We ran r2SCAN on Ta2NiPt (Pmm2, no. 25) (at a pressure of 2 GPa) and found that its lattice constant a is 2.741 Å, its lattice constant b is 4.526 Å, its lattice constant c is 4.885 Å, its density is 16.87 g/cm³, its mean distance to the nearest neighbour is 2.717 Å and its mean distance from the Ta site to its 12 nearest neighbours is 2.785 Å.
When Fe2Ni9Pb (P4/mmm, no. 123) is calculated with PBEsol+SOC, the magnetic moment is 0.8 μB/atom.
We ran r²SCAN+D3(BJ) on C18H16O2 (P2_1/c, no. 14) and found that its calculated band gap is 3.0 eV.
We ran PBEsol on SrCuTeO6 (P312, no. 149) and found that its magnetic moment is 0.1 μB/atom.
When Zr3CN2 (P6_3/mmc, no. 194) is calculated with r2SCAN, the density of states within about 0.4 eV of the Fermi level is 0.252 states/eV per atom and the energy relative to the P-6m2 order is -5.665 meV/atom.
We ran MACE-MPA-0 (machine-learned potential) on Ti2Ag (I4/mmm, no. 139) (-2.25% [001] uniaxial strain) and found that its energy relative to the unstrained cell is 2.241 meV/atom and its uniaxial stress, positive in tension is -1.809 GPa.
We ran r2SCAN on Cu2CaSiSSe3 (Cm, no. 8) and found that its bulk modulus is 59 GPa.
We ran rev-vdW-DF2 on K2CuAgHf2O6 (Amm2, no. 38) and found that its volume is 16 Å³/atom.
We ran PBEsol on LiHSe (Pmc21) and found that its formation energy is -0.6 eV/atom.
When LaSi3 (Pm-3m, no. 221) is calculated with HSE06, the formation energy is -0.1 eV/atom.
When ruthenium tetraoxide (C2/c, no. 15) is calculated with PET-MAD-S 1.6+D3(BJ) (machine-learned potential), the volume is 15 Å³/atom.
When MgCrIn4Se8 (R3m, no. 160) is calculated with HSE12s, the calculated band gap is 0.0 eV.
When VMn3Se6 (R-3, no. 148) (biaxially strained by +1.6% in the (0001) plane) is calculated with r2SCAN, the calculated band gap is 0.0 eV.
When CdMg4S3Te2 (Imm2, no. 44) is calculated with PBEsol, the calculated smallest direct gap is 1.514 eV.
When YCuTe2 (C2/m, no. 12) is calculated with HSE12s, the calculated band gap is 1.3 eV. When YCuTe2 (low-temperature trigonal, P-3m1) is measured, the band gap is 0.6 eV (ceramic).
We ran r2SCAN on CaPbSn2O6 (Pmm2, no. 25) and found that its longest distance from O to its first shell of neighbours is 2.116 Å.
When tetragonal Mo2B (I4/mcm) (+1.5% biaxial strain in the (100) plane) is calculated with PBEsol, the volume is 12 Å³/atom. Experiment gives unstrained Mo2B (I4/mcm) a volume of 12.15 Å³/atom (diffraction).
We ran r²SCAN+D3(BJ) on C20H16Br4FeS8Se8 (P-1, no. 2) (biaxially strained by -0.8% in the (010) plane) and found that its lattice constant a is 6.604 Å, its lattice constant b is 8.190 Å, its lattice constant c is 32.95 Å, its density is 2.841 g/cm³, its mean distance to the nearest neighbour is 1.460 Å and its shortest distance from Fe to its first shell of neighbours is 2.342 Å.
We ran rev-vdW-DF2 on elemental nitrogen (Cmcm, no. 63) (at a pressure of 1.5 GPa) and found that its calculated smallest direct gap is 6.566 eV. Measurements on N2 (Pa-3) find an optical gap of 8.5 eV (film, 6 K, VUV absorption).
We ran r²SCAN+D3(BJ) on C16H15 (P-1, no. 2) (at a pressure of 2 GPa) and found that its longest distance from C to its first shell of neighbours is 1.496 Å and its change in volume is -11.20 %.
When Zn3SSeTe (Imm2) (+3% uniaxial strain along [010], other dimensions held) is calculated with r2SCAN, the electron effective mass is 0.14 m_e.
When La3RuPb (Pm-3m, no. 221) is calculated with r2SCAN, the bulk modulus is 54 GPa.
We ran WC on Sn8GePb7 (P-4) (-2.4% biaxial strain in the (110) plane) and found that its density of states within about 0.4 eV of the Fermi level is 0.191 states/eV per atom.
We ran r²SCAN+D3(BJ)-ATM on AlSiGe2C3N (Pm, no. 6) and found that its electron effective mass is 0.36 m_e.
We ran PET-OMat-S (machine-learned potential) on InMn4NiSe8 (F-43m) and found that its volume is 22 Å³/atom.
We ran r²SCAN+D3(BJ) on Hf2TiSe6 (R-3) and found that its volume is 24 Å³/atom.
We ran r2SCAN on Fe4PtPd (F-43m, no. 216) (parallel magnetic moments) and found that its density of states within about 0.2 eV of the Fermi level is 0.475 states/eV per atom and its largest spin moment on one atom is 2.812 μB.
When copper cyanide (P6mm, no. 183) (biaxially strained by +2.4% in the (11-20) plane) is calculated with BLYP (remark: doubtful: it relaxed to a cell whose proportions differ from the given one's by over 8%), the hole mass (harmonic mean over directions) is 3.284 m_e, the energy relative to the unstrained cell is 16.55 meV/atom and the mean in-plane stress, positive in tension is 5.307 GPa.
When Ti3Se4 (C2/m, no. 12) is calculated with PBEsol, the shortest distance from Se to its first shell of neighbours is 2.515 Å and the longest distance from Se to its first shell of neighbours is 2.716 Å.
When CrGa (Pm-3m, no. 221) (-1.6% [111] uniaxial strain) is calculated with r2SCAN, the magnetic moment is 0.0 μB/atom.
We ran rVV10 on CCl2F3I (Cmce, no. 64) and found that its volume is 21 Å³/atom.
When SbAs3S4Te2 (Cm, no. 8) (in the unit cell of SbGa3S4Te2) is calculated with M08-HX, the calculated band gap is 3.1 eV.